First-principles data

Within vdW-DF-cx, SrMgAl4 (P6/mmm) (+2% uniaxial strain along [11-20], other dimensions held) is found to have a density of states within about 0.2 eV of the Fermi level of 0.508 states/eV per atom.

Within PBEsol, LiAs3O8 (C2/m) is found to have a lowest optical phonon at the zone centre (negative if imaginary) of -96.28 cm⁻¹, a mean electronic relative permittivity of 3.523 and a long-wavelength refractive index (mean over directions) of 1.877.

Within PBEsol, Ta2TiMo3 (P4/mmm) is found to have an energy of formation of -0.13 eV/atom.

Ni2CuAl (I-4m2) was studied in r2SCAN, where its volume equals 11.3 Å³/atom.

A15 V3As (Pm-3n) was studied in MACE-MPA-0 (machine-learned potential) (remark: without LO-TO splitting), where its top optical phonon equals 206 cm-1.

Cd3HgTe4 (R3m) (+2.25% uniaxial strain along [1-100], other dimensions held) was studied in HSE06 (remark: without LO-TO splitting), where its top optical phonon equals 151 cm-1.

TiMo2VSi4 (Pmm2) was studied in optPBE-vdW (remark: doubtful: it includes the strain energy of another functional's geometry), where its energy of formation equals -0.23 eV/atom.

Rb3Li2I5 (Immm) was studied in LDA, where its volume equals 34.9 Å³/atom.

AlScIn2N4 (Cmmm) was studied in PET-OMat-S (machine-learned potential), where its energy of formation equals -0.53 eV/atom.

Within PBEsol, MoTaNb2W4 (C2/m) (remark: without LO-TO splitting) is found to have a top optical phonon of 281 cm-1.

Within DD-r2SCANH, InGa3Al2As6 (Pmm2) is found to have a theoretical smallest direct gap of 1.488 eV.

Within r2SCAN+rVV10, ScIn2SbTe6 (Pm) is found to have a density of 5.658 g/cm³, a mean distance to the nearest neighbour of 2.836 Å, a lattice constant a of 7.563 Å, a lattice constant b of 4.326 Å, a lattice constant c of 10.71 Å and a β of the conventional cell of 103.2 °.

HfRhCo4 (F-43m) (at the lattice parameters of NbRhCo4) was studied in OFR2, where its net moment equals 1.06 μB/atom.

Within AM05, Ti4V (I4/m) is found to have a density of states within about 0.2 eV of the Fermi level of 1.966 states/eV per atom.

FeV (Pm-3m) was studied in HSE06 (remark: doubtful), where its net moment equals 0.44 μB/atom. Experimentally, FeV (Pm-3m) has a net moment of 0.41 μB/atom (roughly).

L12 TaRh3 (+1.2% axial strain in the [001] direction) was studied in PET-OMAD-S (machine-learned potential), where its volume equals 14.3 Å³/atom. Experiment gives unstrained TaRh3 (Pm-3m) a volume of 14.38 Å³/atom (diffraction).